Computed values

At the PBEsol level, ZrS (zirconium monosulfide) (space group F-43m, #216) shows a theoretical energy band gap of 0.00 eV. In experiments on ZrS (NaCl type, Fm-3m), the band gap is 0 eV (a metal, no gap).
At the GW (G0W0@r2SCAN) level, Ga3Al2As5 (space group Imm2, #44) (remark: doubtful: the k-points may have missed a band edge, or a crossing of bands) shows a theoretical energy band gap of 1.96 eV. As measured, Al0.40Ga0.60As (alloy, F-43m) has a band gap of 1.92 eV (film, 296 K, band-edge photoluminescence peak energy, composition by AES).
At the HSE06 level, CdTe (space group Pm-3m) shows a theoretical energy band gap of 0.00 eV. In the lab, CdTe (phase not stated) shows a band gap of 1.5 eV (unstressed).
At the r2SCAN+D3(BJ) level, Se2S (space group P21) (at 4 GPa) shows a theoretical energy band gap of 1.43 eV.
According to WC, AgAlTe2 (space group Fdd2) has a theoretical energy band gap of 1.18 eV. Experimentally, AgAlTe2 (I-42d) has a band gap of 2.27 eV (300 K, room-temperature measurement quoted from Tell et al.).
According to rVV10, C7H4Br2O (space group P21/m, #11) has a theoretical energy band gap of 1.75 eV.
At the B1WC level, CSe2 (space group Pnma) (at 2 GPa) shows a theoretical energy band gap of 2.56 eV.
At the r2SCAN level, Al4Ni (space group P3121, #152) shows a theoretical energy band gap of 0.00 eV.
At the PBE0 level, GaLiZn2Se4 (space group Amm2, #38) shows a theoretical energy band gap of 1.87 eV.
At the HSE06 level, CdSnS2 (space group P-3m1, #164) shows a theoretical energy band gap of 0.61 eV.
According to TM, Mg2PbCl6 (space group P-31m) (+3% biaxial strain in the (0001) plane) has a theoretical energy band gap of 4.21 eV.
According to LDA, GaInPAs (space group Cm, #8) (+1% uniaxial strain parallel to [001]) (remark: doubtful: the gap is so narrow that the bands may be crossed or inverted) has a theoretical energy band gap of 0.06 eV.
According to GW (G0W0@PBEsol), LiF2H (space group R-3m, #166) has a theoretical energy band gap of 12.66 eV.
According to rev-vdW-DF2, Zr2SSe3 (space group Pmm2, #25) has a theoretical energy band gap of 0.00 eV.
According to HSE06, Sb2S3 (antimony trisulfide) (space group R-3c, #167) (with the lattice vectors of Sb2Se3) has a theoretical energy band gap of 1.65 eV. As measured, unstrained Sb2S3 (stibnite, orthorhombic, Pnma) has a band gap of 1.71 eV (powder, UV-vis reflectance).
At the LDA level, antiperovskite InTi3N ((001) in-plane biaxial strain of -1%) shows a theoretical energy band gap of 0.00 eV.